[PBE+D3(BJ)] tetragonal NaSH (P4/nmm): formation energy from the elements = -0.76 eV atom⁻¹; vs measured: NaSH (R-3m): formation enthalpy -237.23 kJ/mol (298 K)
[revPBE] orthorhombic LaCu4Ni (Cmmm), -1% biaxial strain parallel to (001): electronic DOS in a window of about ±0.2 eV centered on the Fermi energy = 0.534 states/eV per atom
[MACE-MPA-0+D3(BJ) (machine-learned potential)] tetragonal MgTiO3 (P4mm): lowest zone-centre optic mode frequency (negative when imaginary) = 109.7 cm⁻¹
[DFT (r2SCAN)] ZrNbF6 (Fm-3m), on the lattice of ZrVF6: electronic DOS in a window of about ±0.2 eV centered on the Fermi energy = 0.973 states/eV per atom
[PBE+U] cubic Ni2Zn2OF6 (Fd-3m): largest atomic spin magnetic moment = 1.830 μ_B
[GLLB-SC] rhombohedral ordered Ge1.5Si1.5N4 (R3): calculated bandgap energy = 4.83 eV
[DFT (PBEsol)] ordered chalcopyrite ZnSnP2: me* = 0.07 m₀
[AM05] hexagonal YAgGe (P-62m): electronic DOS in a window of about ±0.2 eV centered on the Fermi energy = 0.149 states/eV per atom
[DFT (LDA)] HfZrSi2O8 (Pmm2) (remark: doubtful: it includes the strain energy of another functional's geometry): formation energy from the elements = -3.09 eV atom⁻¹
[DFT (PBEsol)] NbCoPb (F-43m) (remark: without LO-TO splitting): ω_max(Γ) = 243 cm⁻¹
[DFT (PBEsol)] magnetite (Fe3O4) (Fd-3m), under 4 GPa pressure: magnetic moment per atom = 0.57 μB per atom; vs measured: Fe3O4 (inverse spinel, Fd-3m) at ambient pressure: saturation moment per atom 0.586 μB (low temperature)
[hybrid DFT (HSE06)] monoclinic Ga4PAs2Sb (Pm), -3.6% biaxial strain parallel to (001) (remark: doubtful: the step to a band edge, which was taken from another method's bands, may not hold here): calculated bandgap energy = 0.57 eV
[LAK] cubic NiFe (Pm-3m): volume = 12.1 Å³/atom; vs measured: NiFe (P4/mmm): volume 11.49 Å³/atom (diffraction)
[DFT (PBEsol)] rhombohedral ordered Si0.5Sn0.5 (R3m): crystal density = 4.529 g/cm3, average nearest-neighbor distance = 2.594 Å, unit-cell edge length a = 4.236 Å, unit cell dimension c = 72.75 Å, average distance from the Sn site to its 4 nearest neighbors = 2.595 Å
[r2SCAN+D3(BJ)] Al2TeSe (P63mc): elastic stiffness coefficient c13 = 8.28 GPa, elastic stiffness coefficient c33 = 30.86 GPa, elastic stiffness coefficient c44 = 7.42 GPa, Poisson's ratio from the Hill-averaged bulk and shear moduli = 0.248
[HSE06@PBE] orthorhombic RuSeTe (Pmn21): calculated minimum direct energy gap = 1.513 eV